First-principles data

Al3As2Sb in No. 156, -1% equibiaxial strain in (0001) by WC -> mean electron effective mass 0.19 electron masses
FeLi2Te2 in No. 115, +0.5% equibiaxial strain in (001) by GGA-PBE (remark: not the ground state) -> spin polarisation near the Fermi level -98.07 %, largest spin moment on one atom 3.334 μB, energy relative to the unstrained cell 0.195 meV/atom, mean in-plane stress, positive in tension 0.225 GPa
Sr2HfRuO6 in I4/m, +2.4% uniaxial strain along [100] by SCAN (remark: doubtful) -> volume 12.9 Å³ per atom
wurtzite cadmium telluride by AM05 -> computed smallest direct gap 0.775 eV [measured: CdTe (P63mc): band gap 1.47 eV (film, UV-Vis absorption)]
Sn6Re6Sc in No. 191 by SevenNet-0 (machine-learned potential) -> formation energy 0.20 eV per atom
InZnGe in No. 216 by GGA-PBEsol -> volume 21.8 Å³ per atom
Mn3Fe in No. 47 by GGA-PBEsol (remark: doubtful) -> density of states within about 0.2 eV of the Fermi level 1.565 states/eV per atom, mean Fermi velocity 2.691 10⁵ m/s
ordered Sn0.2Si0.8 in No. 8, +0.5% equibiaxial strain in (010) by WC -> volume 23.0 Å³ per atom
tungsten ditelluride, atomically thin sheet, strained +0.5% along both in-plane axes by GGA-PBEsol -> electron affinity 3.62 eV
Si2CGe in Pmn21, +0.75% biaxial strain in the (001) plane by PET-MAD-S 1.6 (machine-learned potential) -> volume 15.0 Å³ per atom
aluminum nitride in No. 216 by LDA -> mean electron effective mass 0.36 electron masses
L11 NiCu in R-3m by GGA-PBE -> volume 11.3 Å³ per atom